Volume: calculated and measured

hexagonal perovskite Ba3CeRu2O9
- experiment: 14.67 Å³/atom (diffraction)
- calculated, r²SCAN: 14.76 Å³/atom

Ce2MnN3 (Immm)
- experiment: 13.41 Å³/atom (diffraction)
- calculated, r2SCAN+rVV10: 13.59 Å³/atom
- calculated, GGA-PBEsol: 13 Å³/atom
- calculated, r²SCAN: 13.74 Å³/atom

ThB4 (P4/mbm)
- experiment: 10.83 Å³/atom (diffraction)
- calculated, GGA-PBE: 10.83 Å³/atom
- calculated, r²SCAN: 10.86 Å³/atom
- calculated, the RPA on the volume (on r2SCAN's orbitals): 10.77 Å³/atom

AgC3O2N4H3 (P-1)
- experiment: 10.69 Å³/atom (293 K, diffraction)
- calculated, r2SCAN+rVV10: 10.18 Å³/atom

hcp Mg
- experiment: 23.24 Å³/atom (diffraction)
- experiment: 23.79 Å³/atom (diffraction)
- calculated, LDA: 21.61 Å³/atom
- calculated, GGA-PBE: 22.88 Å³/atom
- calculated, MS-B86bl: 23.37 Å³/atom

Au(NO2)(NO3)4 (P21/c)
- experiment: 13.02 Å³/atom (293 K, diffraction)
- calculated, r2SCAN+rVV10: 12.16 Å³/atom
- calculated, HSE06+D3: 13.08 Å³/atom
- calculated, r2SCANh: 12.84 Å³/atom

K2LaP2S7 (P21/c)
- experiment: 25.58 Å³/atom (169 K, diffraction)
- calculated, r2SCAN+rVV10: 25.46 Å³/atom

CsLiN2H4S2O6 (P-1)
- experiment: 12.56 Å³/atom (diffraction)
- calculated, r²SCAN: 12.7 Å³/atom

FeRu2(CO)6Cl6·2H2O (P21/c)
- experiment: 17.20 Å³/atom (120 K, diffraction)
- calculated, r2SCAN+U+rVV10: 16.71 Å³/atom

TlCrS2 (R3m)
- experiment: 19.80 Å³/atom (diffraction)
- calculated, r²SCAN: 20.73 Å³/atom
- calculated, GGA-PBE: 22.05 Å³/atom
- calculated, PW91: 22.27 Å³/atom

K4BaGe3O9 (C2)
- experiment: 17.34 Å³/atom (diffraction)
- calculated, r²SCAN: 17.31 Å³/atom

ZnCr2O4 (Fd-3m)
- experiment: 10.32 Å³/atom (298 K, diffraction)
- calculated, r²SCAN: 10.27 Å³/atom
- calculated, GGA-PBEsol: 10.08 Å³/atom
- calculated, HSE: 10.28 Å³/atom